ZrVGe [I4/mmm]; PET-OMat-S (machine-learned potential) (remark: without LO-TO splitting); highest-frequency Γ mode without LO–TO splitting: 283 cm-1
Al5P2As2Bi [R3m], biaxially strained by -1.5% in the (0001) plane, cell otherwise fixed; GGA-PBEsol (remark: without LO-TO splitting); highest-frequency Γ mode without LO–TO splitting: 450 cm-1
NiSi (nickel monosilicide) [Pmmn], +2.25% shear deformation between [001] and [010]; HSE (remark: without LO-TO splitting); highest-frequency Γ mode without LO–TO splitting: 420 cm-1 [observed: NiSi (Pnma): highest zone-centre phonon 398 cm⁻¹ (film, Raman scattering at room temperature)]
SnSi3 [Imm2], +0.8% uniaxial strain along [001]; HSE (remark: without LO-TO splitting); highest-frequency Γ mode without LO–TO splitting: 476 cm-1
ordered CoGeS0.5Te1.5 [R3m]; r²SCAN (remark: without LO-TO splitting); highest-frequency Γ mode without LO–TO splitting: 302 cm-1
KNaCdSe2 [I-4m2], same cell size and shape as KNaCdTe2; GGA-PBEsol (remark: without LO-TO splitting); highest-frequency Γ mode without LO–TO splitting: 219 cm-1
Na2SiTeO6 [R3]; GGA-PBEsol (remark: without LO-TO splitting); highest-frequency Γ mode without LO–TO splitting: 716 cm-1
weberite-type La3TaO7, +1% [100] uniaxial strain, lateral dimensions fixed; r²SCAN (remark: without LO-TO splitting); highest-frequency Γ mode without LO–TO splitting: 842 cm-1
BaV2As2O11 [R-3m]; MACE-MPA-0 (machine-learned potential) (remark: without LO-TO splitting); highest-frequency Γ mode without LO–TO splitting: 934 cm-1
Sc2MnAuC [P4/mmm]; MACE-MPA-0 (machine-learned potential) (remark: not the ground state; without LO-TO splitting); highest-frequency Γ mode without LO–TO splitting: 561 cm-1
PoCl [C2/m]; r2SCAN+D3(BJ) (remark: without LO-TO splitting); highest-frequency Γ mode without LO–TO splitting: 256 cm-1
Y2ZrN3 [P-3m1], at p = 4 GPa; GGA-PBEsol (remark: without LO-TO splitting); highest-frequency Γ mode without LO–TO splitting: 521 cm-1
SiC [P3m1], +3% uniaxial strain along [11-20], other dimensions held; r²SCAN (remark: without LO-TO splitting); highest-frequency Γ mode without LO–TO splitting: 926 cm-1 [observed: unstrained SiC (3-layer polytype, F-43m): highest zone-centre phonon 795 cm⁻¹ (Raman)]
MnCu2Ga [Fm-3m]; HSE (remark: without LO-TO splitting); highest-frequency Γ mode without LO–TO splitting: 215 cm-1
CuMnAs [P4/nmm]; GGA-PBEsol (remark: not the ground state; without LO-TO splitting); highest-frequency Γ mode without LO–TO splitting: 254 cm-1
zinc-blende HgSe [F-43m], -1% biaxial strain in the (110) plane; Stillinger-Weber (force field) (remark: without LO-TO splitting); highest-frequency Γ mode without LO–TO splitting: 219 cm-1 [observed: unstrained HgSe (F-43m): highest zone-centre phonon 133 cm⁻¹ (90 K, Raman scattering)]
GeSSe [I212121]; PET-OMAD-S (machine-learned potential) (remark: without LO-TO splitting); highest-frequency Γ mode without LO–TO splitting: 373 cm-1
YCd2SbO6 [R3]; r2SCAN+D3(BJ) (remark: without LO-TO splitting); highest-frequency Γ mode without LO–TO splitting: 720 cm-1
Au2AgSb2Sn [P-4m2]; PET-OMat-S (machine-learned potential) (remark: without LO-TO splitting); highest-frequency Γ mode without LO–TO splitting: 129 cm-1
In3GaAsPSb2 [Cm]; PET-OMAD-S (machine-learned potential) (remark: without LO-TO splitting); highest-frequency Γ mode without LO–TO splitting: 326 cm-1
V2Al3 [C2/m], -2% uniaxial strain along [001]; PET-OMAD-S (machine-learned potential) (remark: without LO-TO splitting); highest-frequency Γ mode without LO–TO splitting: 367 cm-1
matlockite-type bismuth oxide bromide; GGA-PBEsol (remark: without LO-TO splitting); highest-frequency Γ mode without LO–TO splitting: 461 cm-1
ordered GaP0.5As0.5 [P21/m]; PET-OMAD-S (machine-learned potential) (remark: without LO-TO splitting); highest-frequency Γ mode without LO–TO splitting: 362 cm-1
TiNbVW [F-43m], +1.5% biaxial strain parallel to (001); vdW-DF3-opt2 (remark: without LO-TO splitting); highest-frequency Γ mode without LO–TO splitting: 234 cm-1
Zr3Sc3Ru2Pd4 [I4/mmm], -0.8% biaxial strain in the (110) plane; r²SCAN (remark: without LO-TO splitting); highest-frequency Γ mode without LO–TO splitting: 267 cm-1
K2BaTa2O7 [I4/mmm]; r²SCAN (remark: without LO-TO splitting); highest-frequency Γ mode without LO–TO splitting: 819 cm-1
MoNi [Pmma], +6.75% shear deformation between [001] and [100]; GGA-PBEsol (remark: without LO-TO splitting); highest-frequency Γ mode without LO–TO splitting: 279 cm-1
AuSnAs [P3m1]; HSE (remark: without LO-TO splitting); highest-frequency Γ mode without LO–TO splitting: 121 cm-1
white tin (tin), -3.6% [100] uniaxial strain, lateral dimensions fixed; r²SCAN (remark: without LO-TO splitting); highest-frequency Γ mode without LO–TO splitting: 141 cm-1 [observed: unstrained Sn (β-Sn, I41/amd): highest zone-centre phonon 132.5 cm⁻¹ (Γ5 mode, neutron scattering)]
AgPbTeF [P4/nmm], at p = 3 GPa; GGA-PBEsol (remark: without LO-TO splitting); highest-frequency Γ mode without LO–TO splitting: 239 cm-1
Ag2WTe4 [I-42m]; r2SCAN+rVV10 (remark: without LO-TO splitting); highest-frequency Γ mode without LO–TO splitting: 230 cm-1
BiTaSe4 [I41/a]; MACE-MPA-0 (machine-learned potential) (remark: without LO-TO splitting); highest-frequency Γ mode without LO–TO splitting: 220 cm-1